crystal, space group, case, measured, theory, remark, highest zone-center phonon frequency [cm⁻¹]
ordered Si₁.₅Ge₀.₅C₃, "Cm, monoclinic", -1.5% equibiaxial strain in (100), -, r2SCAN meta-GGA, without LO-TO splitting, 985
lanthanum ruthenium copper boride (LaRuCuB₂), "I4̄m2, tetragonal", -, -, DFT (PBEsol), without LO-TO splitting, 524
BaAuSi2Ge, I4mm, -, -, DFT (PBEsol), without LO-TO splitting, 293
ordered Hf₀.₅Ti₀.₅Ge₂, "Amm2, orthorhombic", +2.4% equibiaxial strain in (001), -, DFT (PBEsol), without LO-TO splitting, 235
copper mercury indium selenide (CuHg₂InSe₄), "I4̄, tetragonal", +1% biaxial (001) strain at constant perpendicular cell length, -, SevenNet-0 (machine-learned potential), without LO-TO splitting, 183
vanadium(IV) sulfide (VS₂), "R3̄m, rhombohedral", -, "VS2 (P-3m1): highest zone-centre phonon = 390 cm⁻¹ (powder, 5 K, far-infrared absorption in a CsI pellet)", r²SCAN+rVV10, without LO-TO splitting, 399
copper(I) dicyanamide (CuC₂N₃), "Cmcm, orthorhombic", +2% biaxial (010) strain at constant perpendicular cell length, "unstrained CuC2N3 (Cmcm): highest zone-centre phonon = 2294 cm⁻¹ (powder, Raman and infrared spectroscopy)", r²SCAN+D3(BJ), without LO-TO splitting, 2403
AgCdO₃SV, "P1, triclinic", -, -, DFT (PBEsol), without LO-TO splitting, 818
Al2S2Se, Immm, -, -, rev-vdW-DF2, without LO-TO splitting, 385
Sr2CoZnO2Se2, P3m1, -, -, DFT (PBEsol), not the ground state; without LO-TO splitting, 621
intermetallic MgCu₂Ga, "Fm3̄m, cubic", -, -, r2SCAN meta-GGA, without LO-TO splitting, 290
calcium zirconium tin nitride (Ca₂ZrSnN₄), "P2/m, monoclinic", at a pressure of 4 GPa, -, HSE12s, without LO-TO splitting, 667
barium lanthanum iron oxide (Ba₂LaFeO₆), "Fm3̄m, cubic", -, -, SevenNet-0 (machine-learned potential), not the ground state; without LO-TO splitting, 548
SrSnF6, R-3m, -, -, r2SCAN meta-GGA, without LO-TO splitting, 601
ordered In₀.₅Ga₀.₅Se₀.₇₅Te₀.₂₅, "Cm, monoclinic", +2% biaxial (100) strain at constant perpendicular cell length, -, r²SCAN+D3(BJ), without LO-TO splitting, 276
alpha-stannous sulfide, -, +1.2% equibiaxial strain in (010), -, PET-OMat-S (machine-learned potential), without LO-TO splitting, 274
AsCNbTi, "P6₃mc, hexagonal", -, -, DFT (PBEsol), without LO-TO splitting, 609
ordered TiPtSn₀.₂₅Si₀.₇₅, "I4̄2m, tetragonal", -, -, PET-OMAD-S (machine-learned potential), without LO-TO splitting, 361
radium strontium oxide (Ra₃SrO₄), "Cmmm, orthorhombic", -, -, r2SCAN meta-GGA, without LO-TO splitting, 408
ordered MgSe₀.₄Te₀.₆, "I4̄m2, tetragonal", -, -, PET-OMAD-S (machine-learned potential), without LO-TO splitting, 291
intermetallic Sc₃RuAg₂, "P4/mmm, tetragonal", -, -, r2SCAN meta-GGA, without LO-TO splitting, 291
BiLaO₂Te, "I4mm, tetragonal", -, -, r2SCAN meta-GGA, without LO-TO splitting, 408
potassium scandium cadmium fluoride (KScCdF₆), "P312, trigonal", -, -, PET-MAD-S 1.6 (machine-learned potential), without LO-TO splitting, 482
Cs2PbZn2Se4, C2/m, -, -, MACE-MPA-0+D3(BJ) (machine-learned potential), without LO-TO splitting, 210